chalcopyrite copper gallium diselenide, (001) biaxial strain, ε = +1.5% by r²SCAN+D4 (remark: without LO-TO splitting) -> highest optical phonon frequency at Γ 243 cm-1 [observed: unstrained CuGaSe2 (I-42d): highest zone-centre phonon 257 cm⁻¹ (polarised infrared reflectivity)]
BaSc2ZrO6 (space group I-42m) by SevenNet-l3i5 (machine-learned potential) (remark: without LO-TO splitting) -> highest optical phonon frequency at Γ 698 cm-1
B3 aluminum antimonide, uniaxially strained by +1.5% along [001] by PBEsol (remark: without LO-TO splitting) -> highest optical phonon frequency at Γ 310 cm-1 [observed: unstrained AlSb (F-43m): highest zone-centre phonon 319 cm⁻¹ (infrared reststrahlen reflectivity)]
alpha-lithium oxide, (110) in-plane biaxial strain of +3.6%, no out-of-plane cell relaxation by PBE+D3 (remark: without LO-TO splitting) -> highest optical phonon frequency at Γ 527 cm-1 [observed: unstrained Li2O (antifluorite, Fm-3m): highest zone-centre phonon 520 cm⁻¹ (powder, Raman spectroscopy)]
La2ScAlO6 (space group #87) by PET-OMat-S (machine-learned potential) (remark: without LO-TO splitting) -> highest optical phonon frequency at Γ 718 cm-1
AlN (space group Fm-3m), +2% biaxial strain in the (111) plane, other dimensions held by PBEsol (remark: without LO-TO splitting) -> highest optical phonon frequency at Γ 420 cm-1 [observed: AlN (F-43m): highest zone-centre phonon 646 cm⁻¹ (film, infrared spectroscopic ellipsometry)]
GeSi7 (space group P-43m), -0.75% biaxial strain in the (001) plane by PBE (remark: without LO-TO splitting) -> highest optical phonon frequency at Γ 501 cm-1
Al6PAs2Sb3 (space group #156) by PET-OMat-S (machine-learned potential) (remark: without LO-TO splitting) -> highest optical phonon frequency at Γ 418 cm-1
Fe3Co2Ni (space group #164) by MACE-MPA-0 (machine-learned potential) (remark: without LO-TO splitting) -> highest optical phonon frequency at Γ 233 cm-1
wurtzite indium phosphide by PET-MAD-S 1.6 (machine-learned potential) (remark: without LO-TO splitting) -> highest optical phonon frequency at Γ 322 cm-1 [observed: InP (zincblende, F-43m): highest zone-centre phonon 308.2 cm⁻¹ (4.2 K, quoted from earlier work)]
TaW (space group #65), (100) biaxial strain, ε = -3.6% by PBEsol (remark: without LO-TO splitting) -> highest optical phonon frequency at Γ 219 cm-1
low cristobalite (silica), at 6 GPa by Vashishta (force field) (remark: doubtful: it relaxed to a cell whose proportions differ from the given one's by over 8%; without LO-TO splitting) -> highest optical phonon frequency at Γ 667 cm-1 [observed: SiO2 (P41212) at ambient pressure: highest zone-centre phonon 1196 cm⁻¹ (powder, infrared spectroscopy)]
ordered CdS0.75Te0.25 (space group #156), (0001) biaxial strain, ε = -3.6% by PET-MAD-S 1.6 (machine-learned potential) (remark: without LO-TO splitting) -> highest optical phonon frequency at Γ 307 cm-1
zinc blende indium antimonide, uniaxially strained by -1% along [001] by optB88-vdW (remark: without LO-TO splitting) -> highest optical phonon frequency at Γ 170 cm-1 [observed: unstrained InSb (F-43m): highest zone-centre phonon 179.5 cm⁻¹ (300 K, THz-TDS and far-FTIR reflectivity)]
silver bromide (space group #225), in the unit cell of AgCl by r²SCAN (remark: without LO-TO splitting) -> highest optical phonon frequency at Γ 126 cm-1 [observed: unstrained AgBr (Fm-3m): highest zone-centre phonon 79 cm⁻¹ (290 K, far-infrared reflection)]
1T-tin diselenide (space group #164), (0001) biaxial strain, ε = +3% by rev-vdW-DF2 (remark: without LO-TO splitting) -> highest optical phonon frequency at Γ 211 cm-1